According to PET-OMAD-S (machine-learned potential), rhombohedral TaTiC2 (R-3m) has a c44 of 193.4 GPa, a VRH Poisson's ratio of 0.241, a longitudinal wave velocity of the polycrystalline aggregate of 6.896 km/s, a polycrystalline transverse sound velocity of 4.028 km/s and a Debye temperature derived from elastic moduli of 608.9 K. According to DFT (LDA), CsCl-type CoAl has a c44 of 160.7 GPa, a VRH Poisson's ratio of 0.251, a longitudinal wave velocity of the polycrystalline aggregate of 7.591 km/s, a polycrystalline transverse sound velocity of 4.378 km/s and a Debye temperature derived from elastic moduli of 652.9 K. In the lab, it shows a Debye temperature of 630 K (calorimetric, adiabatic low-temperature calorimetry). At the DFT (LDA) level, LuZnSn (F-43m) shows a c44 of 26.44 GPa, a VRH Poisson's ratio of 0.317, a longitudinal wave velocity of the polycrystalline aggregate of 3.575 km/s, a polycrystalline transverse sound velocity of 1.849 km/s and a Debye temperature derived from elastic moduli of 222.8 K. At the DFT-PBEsol level, In2PAs (P-4m2) shows a c44 of 37.86 GPa, a VRH Poisson's ratio of 0.295, an empirical Vickers hardness estimate of 4.307 GPa, a longitudinal wave velocity of the polycrystalline aggregate of 4.346 km/s, a polycrystalline transverse sound velocity of 2.341 km/s and a Debye temperature derived from elastic moduli of 260.1 K. At the PET-OMAD-S (machine-learned potential) level, 2H-AgCoO2 shows a c44 of 28.29 GPa and a VRH Poisson's ratio of 0.340. At the SevenNet-l3i5 (machine-learned potential) level, hexagonal Mo2CAl (P-6m2) shows a c44 of 54.04 GPa, a VRH Poisson's ratio of 0.347, a longitudinal wave velocity of the polycrystalline aggregate of 6.672 km/s, a polycrystalline transverse sound velocity of 3.225 km/s and a Debye temperature derived from elastic moduli of 454.3 K. At the PET-OMat-S+D3(BJ) (machine-learned potential) level, rhombohedral ordered Sc0.5In0.5N (R3m) shows a c44 of 35.48 GPa, a VRH Poisson's ratio of 0.344, a longitudinal wave velocity of the polycrystalline aggregate of 6.123 km/s, a polycrystalline transverse sound velocity of 2.983 km/s and a Debye temperature derived from elastic moduli of 404.5 K. At the DFT-PBEsol level, tetragonal IrAgCu2 (P4/mmm) shows a c44 of 110.8 GPa, an intraband plasma frequency ω_p (isotropic average) of 6.184 eV, a Drude plasma frequency for light polarized in the basal plane of 6.263 eV, an ω_p ∥ c of 6.024 eV, a ρ × λ (directional average) of 7.641 10⁻¹⁶ Ω m² and a bulk resistivity × MFP, basal plane of 7.572 10⁻¹⁶ Ω m².